Computed values

Rb3SbF6 (R3) was studied in PET-MAD-S 1.6 (machine-learned potential), where its mean atomic volume equals 20.5 Å3/atom. trigonal K4Se3S (#156) was studied in r²SCAN+D3(BJ), where its mean atomic volume equals 31.9 Å3/atom. monoclinic AlAsO4 (#13) was studied in DFT (LDA), where its mean atomic volume equals 8.7 Å3/atom. Experimentally, AlAsO4 (P3121) has a volume of 13.68 Å³/atom (diffraction). Within PET-OMAD-S (machine-learned potential), Cu2HgIn2Se3S2 (Cm) is found to have a mean atomic volume of 23.5 Å3/atom. ZrSi2C3 (Imm2) (-1.5% uniaxial strain along [010]) was studied in DFT (r2SCAN), where its mean atomic volume equals 12.1 Å3/atom. Within LDA+U, Ti2SiO (R3m) is found to have a mean atomic volume of 12.3 Å3/atom. hexagonal Zr2GeN (#194) was studied in SevenNet-l3i5 (machine-learned potential), where its mean atomic volume equals 15.9 Å3/atom. Within DFT (PBEsol), tetragonal PtS (#131) is found to have a mean atomic volume of 18.3 Å3/atom. In the lab, it shows a volume of 18.36 Å³/atom (diffraction). Within PBE0-1/3+SOC, Ag3Tl2BiO6 (C2/m) (+1.6% biaxial strain in the (100) plane) is found to have a mean atomic volume of 16.8 Å3/atom. Within DFT (PBEsol), tetragonal Cs2KRbCa4Sb4 (#107) is found to have a mean atomic volume of 40.4 Å3/atom. Within PET-MAD-S 1.6 (machine-learned potential), orthorhombic Ta3AsP2 (#43) is found to have a mean atomic volume of 16.2 Å3/atom. Within DFT (PBEsol), rhombohedral BaMg2As2O8 (#148) (at 6 GPa) is found to have a mean atomic volume of 11.8 Å3/atom. tetragonal Fe2CrCSn (#123) (-1.5% strain applied along the [001] axis) was studied in DFT (r2SCAN), where its mean atomic volume equals 12.3 Å3/atom. Within vdW-DF2, orthorhombic La4Se3SF4 (#42) is found to have a mean atomic volume of 22.6 Å3/atom. monoclinic SnBr2 (#12) (at 6 GPa) was studied in r²SCAN+rVV10, where its mean atomic volume equals 26.4 Å3/atom. Within HISS, trigonal LaAl2Si2 (#164) is found to have a mean atomic volume of 21.6 Å3/atom. C49 HfSi2 (Cmcm) (+0.5% biaxial strain in the (010) plane) was studied in DFT (r2SCAN), where its mean atomic volume equals 16.3 Å3/atom. In the lab, unstrained HfSi2 (Cmcm) shows a volume of 16.23 Å³/atom (diffraction). Within DFT (LDA), W7Ir (Pm-3) is found to have a mean atomic volume of 15.3 Å3/atom. cubic CSe2 (#205) was studied in MACE-MPA-0+D3(BJ) (machine-learned potential), where its mean atomic volume equals 29.4 Å3/atom. tetragonal Ti3Ir2Pt (#123) (biaxially strained by -1.2% in the (001) plane) was studied in PET-OMAD-S (machine-learned potential), where its mean atomic volume equals 14.6 Å3/atom. orthorhombic Ta2VCo (#71) was studied in DFT (PBEsol), where its mean atomic volume equals 14.4 Å3/atom. monoclinic CsRbAuSb (#11) was studied in SCAN+rVV10, where its mean atomic volume equals 39.3 Å3/atom. orthorhombic CoPt2Cu3 (#63) was studied in DFT (r2SCAN) (remark: doubtful), where its mean atomic volume equals 13.0 Å3/atom. Within r²SCAN+rVV10, Nb6Mo (C2/m) is found to have a mean atomic volume of 17.5 Å3/atom.